In the lab, VNdO4 (I41/amd) shows a highest zone-centre phonon of 871 cm⁻¹ (Raman). revPBE+D3 gives zircon-type VNdO4 (remark: without LO-TO splitting) a highest phonon wavenumber at q = 0 (without LO–TO splitting) of 876 1/cm.